Simulation summary

We ran r²SCAN on Co$_3$Ni$_5$Al$_4$ (space group P3m1) (remark: doubtful) and found that its magnetization M is 0.4 Bohr magnetons per atom. We ran r²SCAN on V$_2$Mn$_3$CoGa$_2$ (space group R3m) (remark: doubtful) and found that its magnetization M is 1.0 Bohr magnetons per atom. When Hf$_2$VS$_6$ (space group R-3) (under an applied pressure of 1 GPa) is calculated with rev-vdW-DF2, the magnetization M is 0.1 Bohr magnetons per atom. We ran N12-SX on Sr2FeTaO6 (space group P4/mmm) (+1% biaxial strain in the (001) plane) and found that its magnetization M is 0.5 Bohr magnetons per atom. When Co2PtCu (space group P4mm) (on the lattice of Co2NiCu) is calculated with GGA-PBEsol, the magnetization M is 0.8 Bohr magnetons per atom. We ran EV93 on Cu2CoSn (space group R3m) (at 2.5 GPa) and found that its magnetization M is 0.3 Bohr magnetons per atom. When MnIrNiAl (space group Pmmm) is calculated with DFT-LDA, the magnetization M is 1.0 Bohr magnetons per atom. We ran GGA-PBEsol on Ce$_2$AgAuSi$_2$ (space group P3m1) (-1.5% strain applied along the [1-100] axis) and found that its magnetization M is 0.3 Bohr magnetons per atom. We ran HSE on MnO (space group P63mc) (on the lattice of CdO) and found that its magnetization M is 2.5 Bohr magnetons per atom. When CrTe$_3$ (space group P2$_1$/m) is calculated with rev-vdW-DF2, the magnetization M is 0.5 Bohr magnetons per atom. We ran LAK on Ti$_3$Cu$_4$ (space group I4/mmm) (+2.4% (001) biaxial strain) and found that its magnetization M is 0.1 Bohr magnetons per atom. We ran DFT-LDA on MnB$_4$ (space group Immm) (120° magnetic spiral) and found that its magnetization M is 0.0 Bohr magnetons per atom. We ran r²SCAN on KTiTe$_2$ (space group R3m) (at the lattice parameters of KZrTe$_2$) and found that its magnetization M is 0.2 Bohr magnetons per atom. We ran M06-2X on RbCrTeO$_6$ (space group P312) (under an applied pressure of 10 GPa) and found that its magnetization M is 0.1 Bohr magnetons per atom. When Cs$_2$MoI$_6$ (space group P-3m1) is calculated with PBEsol+SOC, the magnetization M is 0.2 Bohr magnetons per atom. We ran TM on inverse Heusler Mn$_2$CoGe (+3.6% strain applied along the [110] axis) (remark: doubtful) and found that its magnetization M is 0.8 Bohr magnetons per atom. In the lab, unstrained Mn2CoGe (F-43m) shows a saturation moment per atom of 0.7475 μB (polycrystal, 5 K, SQUID). When MgMnMo2O8 (space group P2) (+0.5% biaxial strain in the (010) plane) is calculated with GGA-PBEsol, the magnetization M is 0.4 Bohr magnetons per atom. We ran PBEsol+SOC on Co$_3$Cu$_3$Sn$_2$ (space group Pmmm) and found that its magnetization M is 0.1 Bohr magnetons per atom. We ran PBEsol+SOC on Sr$_2$CrTaO$_6$ (space group P4/mbm) (ferromagnetic (100) planes stacked antiferromagnetically) and found that its magnetization M is 0.0 Bohr magnetons per atom. When CoPtCu$_2$Al$_4$ (space group P4mm) is calculated with HSE, the magnetization M is 0.1 Bohr magnetons per atom. We ran vdW-DF-cx on Ti$_2$ZrCo$_3$ (space group P4/mmm) (at the lattice parameters of Hf$_2$ZrCo$_3$) (remark: doubtful) and found that its magnetization M is 0.3 Bohr magnetons per atom. When ReW$_3$S$_7$Te (space group P3m1) is calculated with vdW-DF2, the magnetization M is 0.0 Bohr magnetons per atom. We ran r²SCAN+D3(BJ) on CuAs2O4 (space group P42/mbc) (+1.5% biaxial strain in the (110) plane) and found that its magnetization M is 0.1 Bohr magnetons per atom. Experimentally, unstrained CuAs2O4 (tetragonal trippkeite (schafarzikite type), P42/mbc) has a saturation moment per atom of 0.15 μB (1.85 K, SQUID magnetization). We ran r²SCAN on Y$_3$CoAg$_2$ (space group P4/mmm) and found that its magnetization M is 0.1 Bohr magnetons per atom.